Formula  Symmetry  System  observed  Method  Remark  Result
dyscrasite (Ag3Sb)  Pmm2  Mg substituting for Ag (site 3 of 3), 4.17% Mg  -  DFT-r2SCAN  doubtful: the cells may differ in a second way, such as a distortion that only some of them made, so their differences needn't come from the stated change  density of states within about 0.4 eV of the Fermi level 0.294 states/eV per atom
SnTiS3Se  P3m1  neutral S vacancy (site 2 of 3), 24-atom cell  -  PBE0  doubtful: the moment doesn't fit the electron count, so bands are partly filled on this k-mesh  calculated widest gap near the Fermi level 0.518 eV; calculated gap between filled and empty levels 0.000 eV; net spin moment of the cell 1.5 μB; largest spin moment on one atom 0.507 μB
FeMnTe2(10-10)  P-3m1  14.1 Å film  -  DFT-PBEsol  -  surface energy 0.77 J/m²
Cd2PCl  -  thin (11-20)-oriented layer, about 9 Å thick (on the ordered crystal's own axes), with Bi for the outermost P  -  DFT-PBEsol  -  electron affinity 4.10 eV
In2SeS  P3m1  two-dimensional structure, 1 layer  -  PBE+D3(BJ)  doubtful  ionization energy 6.31 eV
CdSe  -  (10-10) film, about 15 Å thick, with S for the outermost Se  -  DFT-HSE06  -  calculated band gap 2.08 eV
AlInAs2  P3m1  -  -  DFT-PBEsol  -  density 4.755 g/cm³; mean distance to the nearest neighbour 2.511 Å; lattice constant a 4.148 Å; lattice constant c 27.34 Å; mean distance from As to its 4 nearest neighbours 2.550 Å
AlCu(11-20)  R-3m  4.1 Å film  -  DFT-PBEsol  -  work function 4.59 eV
ZnK4P2(11-20)  R-3m  5.7 Å film  -  DFT-PBE  -  surface energy 0.24 J/m²
Si2CGe(11-20)  P3m1  8.5 Å film  -  DFT-PBE  doubtful: it includes the strain energy of another functional's geometry  surface energy 0.13 J/m²
MgZn3Sn2Ge2N8  P1  -  -  DFT-PBE  -  density 5.746 g/cm³; mean distance to the nearest neighbour 1.971 Å; lattice constant a 5.401 Å; lattice constant b 5.710 Å; lattice constant c 6.701 Å; mean distance from Zn to its 4 nearest neighbours 2.088 Å
NbTaMgO6  P-42_1m  -  -  WC  doubtful: it includes the strain energy of another functional's geometry  formation energy -2.93 eV per atom
bcc iron  -  -  volume = 11.78 Å³/atom (diffraction)  MACE-MPA-0 (machine-learned potential)  -  volume 11.9 Å³ per atom
BiSbSeTe2  C2/m  -  -  PET-OMat-S (machine-learned potential)  doubtful: it includes the strain energy of another functional's geometry  formation energy -0.23 eV per atom
Cd2SSe(110)  P4/mmm  8.3 Å film  -  DFT-PBEsol  -  density of states within about 0.2 eV of the Fermi level 0.139 states/eV per atom
AlGa3P4  P-4m2  Sb substituting for P (next to 4 Ga), 1 in 16  -  r²SCAN+D3(BJ)  -  substitution energy 1.15 eV
Cu3Au-type Ni3Mn  -  -  -  MACE-MPA-0 (machine-learned potential)  -  formation energy -0.13 eV per atom
TiZrSi4(010)  Amm2  3.6 Å film  -  DFT (LDA)  -  density of states within about 0.2 eV of the Fermi level 1.005 states/eV per atom
GaIn3P4(11-20)  R3m  6.1 Å film  -  DFT-PBEsol  -  ionization energy 5.27 eV
TiZr2HfN2(010)  Amm2  15.4 Å film  -  DFT-PBE  -  work function 3.37 eV
AgPdAl2  Fm-3m  (110) surface, 11.1 Å film  -  DFT-r2SCAN  -  work function 4.65 eV
InSc3N4(11-20)  R-3m  8.0 Å film  -  DFT-PBEsol  -  mean distance to the nearest neighbour 2.142 Å; distance between the film's outermost nuclei 6.512 Å; shortest distance between two atoms 2.049 Å
chalcopyrite silver gallium telluride(110)  -  11.1 Å film  -  DFT-PBEsol  -  ionization energy 5.20 eV
nickel  Fm-3m  neutral Ni vacancy, 27-atom cell, from the pure elements  Ni (fcc, Fm-3m): vacancy formation energy = 1.78 eV  DFT-PBE  -  formation energy 1.51 eV